## C49 ZrSi2
PBEsol results
V/N: 16 Å³ per atom
expt.: volume 16.71 Å³/atom (diffraction)

## rhombohedral CdTiO3
BLYP results
V/N: 13 Å³ per atom
expt.: volume 11.85 Å³/atom (diffraction)